Computed values

Compound & Symmetry & System & Theory & Calculated band-gap energy [eV] & experiment \\
\hline
trigonal CsKHfF$_6$ & P3m1, #156 & with the lattice vectors of CsRbHfF$_6$ & GW (G0W0@PBE) & 10.51 & - \\
WSSe & P-6m2 & - & HSE06@PBE & 1.32 & WSSe (P3m1): optical gap = 1.84 eV (film, 1 layer, photoluminescence band centre) \\